Calculated properties

| compound | space group | case | expt. | method | remark | computed bandgap energy [eV] |
|---|---|---|---|---|---|---|
| 1T-SnSe2 | P-3m1 | +1% uniaxial strain along [1-100] | unstrained SnSe2 (P-3m1): band gap 1.21 eV (300 K, piezoreflectance) | B3PW91 | - | 1.26 |
| rhombohedral ordered Hg₀.₅Zn₀.₅S₀.₅Se₀.₅ | R3m | - | - | LDA | doubtful: the gap is so narrow that the bands may be crossed or inverted | 0.10 |
| SnS2 | I-42d | - | SnS2 (hexagonal, P-3m1): band gap 2.22 eV (300 K) | LDA | - | 1.64 |
| CdCl2-type CdBr₂ | R3̄m | - | band gap 4.47 eV | LDA (VWN) | - | 2.42 |
| orthorhombic AgGaSeS | I2₁2₁2₁ | - | AgGaSeS (alloy, I-42d): band gap 2.33 eV (nanostructure, UV-vis absorption edge extrapolation) | PBE0@PBE | - | 2.51 |
| In3Sn | I4/mmm | - | - | r2SCAN | - | 0.00 |
| cubic CaF₂ | - | - | band gap 12.0 eV (approximate value) | GW (G₀W₀@PBE) | - | 10.62 |
| tetragonal ordered Sn₀.₁₂₅Si₀.₃₇₅Ge₀.₅ | I4̄2m | - | - | HSE06@PBE | - | 0.94 |